When Hf4CN (P-3m1) is calculated with r2SCAN, the formation energy is -1.0 eV per atom.

We ran r2SCAN+D4 on Ta2SbS10 (P21212) and found that its formation energy is -0.5 eV per atom.

We ran r2SCAN+rVV10 on As$_{2}$GeTe$_{4}$ (R-3m, no. 166) and found that its formation energy is 0.0 eV per atom.

We ran r2SCAN on CaN$_{4}$Ta$_{2}$ (Ama2, no. 40) and found that its formation energy is -1.4 eV per atom.

We ran r2SCAN on H$_{2}$Li$_{3}$Pd (P-3m1, no. 164) and found that its formation energy is -0.4 eV per atom.

We ran r2SCAN+rVV10 on zircon-type HfO$_{4}$Si and found that its formation energy is -3.5 eV per atom. In the lab, HfO4Si (I41/amd) shows a formation enthalpy of -2050 kJ/mol, or -3.542 eV/atom (powder, 298 K, drop solution calorimetry).

When N$_{2}$STh$_{2}$ (P-3m1, no. 164) is calculated with r2SCAN, the formation energy is -2.3 eV per atom.

We ran r2SCAN on SrRu2O8 (R-3) and found that its formation energy is -1.3 eV per atom.

We ran r2SCAN+rVV10 on rock salt HgTe and found that its formation energy is -0.1 eV per atom. As measured, HgTe (F-43m) has a formation enthalpy of -7.6 kcal/mol (298 K).

When As$_{2}$Pd$_{4}$Y (P4$_{2}$/mnm, no. 136) is calculated with r2SCAN, the formation energy is -0.8 eV per atom.

When AsLiO$_{6}$Te (P-31c, no. 163) is calculated with r2SCAN, the formation energy is -1.4 eV per atom.

We ran r2SCAN on BaSiO3 (Pnma) and found that its formation energy is -3.2 eV per atom. As measured, BaSiO3 (P212121) has a formation enthalpy of -1623.6 kJ/mol (298 K).

We ran r2SCAN+rVV10 on Cd$_{2}$CuInSe$_{4}$ (I-42m, no. 121) and found that its formation energy is -0.6 eV per atom.

When InLuO$_{3}$ (P6$_{3}$cm, no. 185) is calculated with r2SCAN, the formation energy is -2.8 eV per atom.

We ran r2SCAN on NZn$_{2}$Zr$_{4}$ (Fd-3m, no. 227) and found that its formation energy is -0.8 eV per atom.

We ran r2SCAN on ordered Mg$_{0.25}$Zn$_{0.75}$Te (I-42m, no. 121) and found that its formation energy is -0.7 eV per atom.

We ran r2SCAN on Bi$_{7}$Rh$_{12}$Sr$_{2}$ (P-6, no. 174) and found that its formation energy is -0.2 eV per atom.

When TlCaAsO$_{4}$·6H$_{2}$O (Pmn2$_{1}$, no. 31) is calculated with r2SCAN+rVV10, the formation energy is -1.3 eV per atom.

When ordered Cd$_{0.2}$Zn$_{0.8}$Te (P3m1, no. 156) is calculated with r2SCAN+rVV10, the formation energy is -0.5 eV per atom.

We ran HSE06 on LaLi$_{3}$Sb$_{2}$ (P-3m1, no. 164) and found that its formation energy is -1.0 eV per atom.

We ran r2SCAN on Al$_{2}$O$_{4}$Sn (Ama2, no. 40) and found that its formation energy is -2.7 eV per atom.

When Nb3B3C (Cmcm) is calculated with r2SCAN+rVV10, the formation energy is -0.8 eV per atom.

We ran HSEsol on ordered Mg$_{0.2}$Zn$_{0.8}$Te (I-4, no. 82) and found that its formation energy is -0.7 eV per atom.

When CFGdN$_{2}$ (Cmcm, no. 63) is calculated with r2SCAN, the formation energy is -1.8 eV per atom.